HSE06 predicts that TiPdGe (P-62m) (uniaxial strain ∥ [11-20]: +0.5%) has a volume of 15.4 Å³/atom. When unstrained TiPdGe (P-62m) is measured, the volume is 15.52 Å³/atom (293 K, diffraction).
r²SCAN+D3(BJ) predicts that OsOI2 (Immm) has a volume of 24.7 Å³/atom.
r²SCAN gives CaCoAgGe2 (F222) (remark: doubtful) a volume of 18.6 Å³/atom.
r²SCAN-L gives HfAl5 (Cmmm) (uniaxial strain ∥ [001]: -1%) a volume of 16.4 Å³/atom.
LDA gives GeS2 (I-42d) (at p = 2 GPa) (remark: doubtful: it relaxed to a cell whose proportions differ from the given one's by over 8%) a volume of 20.4 Å³/atom. Experimentally, GeS2 (I-42d) at ambient pressure has a volume of 22.88 Å³/atom (diffraction).
r²SCAN predicts that LaInAl3 (I4mm) has a volume of 22.7 Å³/atom.
PBEsol gives Ti2MnB6 (R-3m) a volume of 8.1 Å³/atom.
PBEsol predicts that Ag2HgSnSTe3 (Cm) (at 4 GPa) has a volume of 27.4 Å³/atom.
HSE06 gives In3BN4 (P-43m) (at 3 GPa) a volume of 12.2 Å³/atom.
PET-OMat-S (machine-learned potential) predicts that ordered AgBS1.5Se0.5 (C2) has a volume of 17.0 Å³/atom.
PET-MAD-S 1.6+D3(BJ) (machine-learned potential) gives CsRb2MgBr5 (Immm) ((100) biaxial strain, ε = +1.5%) a volume of 37.1 Å³/atom.
WC predicts that ordered CsNa0.5Li0.5Te0.25Se0.75 (Fmm2) (at p = 6 GPa) has a volume of 26.7 Å³/atom.